Simulation summary

HSE06 gives ZnGeTeO6 in P42nm a calculated smallest direct gap of 2.72 eV.
HSE06 gives LaSc<sub>3</sub>Te<sub>6</sub> in P2<sub>1</sub>/m a calculated smallest direct gap of 0.53 eV and a calculated SOC-corrected band gap of 0.36 eV.
r2SCAN gives TlAgTe in Pnma a calculated smallest direct gap of 0.98 eV.
HSE06 gives barium yttrium oxide in Pnma a calculated smallest direct gap of 4.84 eV and a calculated SOC-corrected band gap of 4.83 eV.
HSE06 predicts that Ca<sub>2</sub>AlVO<sub>5</sub> in Ima2 has a calculated smallest direct gap of 2.82 eV.
HSE06 gives CuIn<sub>2</sub>PS<sub>2</sub> in I-4m2 a calculated smallest direct gap of 1.04 eV, a calculated SOC-corrected band gap of 1.04 eV, a density of 4.69 g cm⁻³ and a signed distance to the hull of all other phases (positive above) of 15 meV/atom.
HSE06 gives SnGe<sub>4</sub>Te<sub>4</sub>Se in R3m a calculated smallest direct gap of 0.87 eV and a calculated SOC-corrected band gap of 0.65 eV.
HSE06 predicts that potassium neodymium tungstate in C2/m (remark: 4f levels left out) has a calculated smallest direct gap of 5.18 eV and a calculated SOC-corrected band gap of 5.10 eV.
Experiment gives Ag3CuS2 (jalpaite, I41/amd) a density of 6.76 g/cm³. Experiment gives Ag3CuS2 (room-temperature tetragonal, I41/amd) a band gap of 1.05 eV (powder, 300 K, diffuse reflectance). Experiment gives Ag3CuS2 (tetragonal, I41/amd) a band gap of 1.05 eV (298 K, direct, approximate value). HSE06 gives Ag<sub>3</sub>CuS<sub>2</sub> in I4<sub>1</sub>/a a calculated smallest direct gap of 1.91 eV, a calculated SOC-corrected band gap of 1.89 eV, a density of 6.28 g cm⁻³ and a signed distance to the hull of all other phases (positive above) of 15 meV/atom.
HSE06 predicts that Ca<sub>12</sub>Ga<sub>14</sub>O<sub>33</sub> in I-4 has a calculated smallest direct gap of 2.78 eV and a calculated SOC-corrected band gap of 2.77 eV.
HSE06 predicts that InSbSe in P-3m1 has a calculated smallest direct gap of 0.43 eV and a calculated SOC-corrected band gap of 0.31 eV.
HSE06 predicts that Cu<sub>2</sub>CdSiSe<sub>4</sub> in I-42m has a calculated smallest direct gap of 1.52 eV.